At the PBEsol level, HfZrTi2O8 (I-4) shows an energy of formation of -3.4 eV/atom.

At the revPBE level, InGaNAs (R3m, no. 160) (remark: doubtful: it includes the strain energy of another functional's geometry) shows an energy of formation of 0.3 eV/atom.

According to r2SCAN+rVV10, Mo2Pt (R32) (remark: doubtful: it includes the strain energy of another functional's geometry) has an energy of formation of -0.1 eV/atom.

According to MACE-MPA-0 (machine-learned potential), GdIrSi3 (I4mm, no. 107) has an energy of formation of -0.8 eV/atom.

According to vdW-DF2, ilmenite-type ZnSiO3 (R-3) has an energy of formation of -2.4 eV/atom. In the lab, ZnSiO3 (phase not stated) shows a formation enthalpy of -294.6 kcal/mol (298 K).

At the PBEsol level, La2CoAlO6 (P4/mmm, no. 123) shows an energy of formation of -2.9 eV/atom.

At the PBE level, AgDyS2 (R-3m, no. 166) shows an energy of formation of -1.2 eV/atom.

According to WC, cubic CaZrO3 (Pm-3m) has an energy of formation of -3.2 eV/atom. Measurements on CaZrO3 (Pnma) find a formation enthalpy of -1776 kJ/mol (powder, 298.15 K, hydrofluoric acid solution calorimetry).

According to r2SCAN, rock-salt rubidium bromide has an energy of formation of -2.1 eV/atom. Experimentally, it has a formation enthalpy of -93.5 kcal/mol (298 K).

According to PBEsol, SnGeSi2O8 (C2/m, no. 12) has an energy of formation of -2.2 eV/atom.

According to WC, GaB3N2As2 (Pmm2, no. 25) (remark: doubtful: it includes the strain energy of another functional's geometry) has an energy of formation of 0.0 eV/atom.

According to LDA, Ga4C (R-3m) has an energy of formation of 0.4 eV/atom.

According to r2SCAN, magnesium germanium nitride (MgGeN2) (P3m1, no. 156) has an energy of formation of -0.5 eV/atom.

According to SCAN, TaHfTe4 (P2/m, no. 10) (remark: doubtful: it includes the strain energy of another functional's geometry) has an energy of formation of -0.5 eV/atom.

At the WC level, RbNb2O5 (Cmmm, no. 65) (remark: doubtful: it includes the strain energy of another functional's geometry) shows an energy of formation of -2.6 eV/atom.

At the rVV10 level, HgBeS2 (P-6m2, no. 187) shows an energy of formation of -0.4 eV/atom.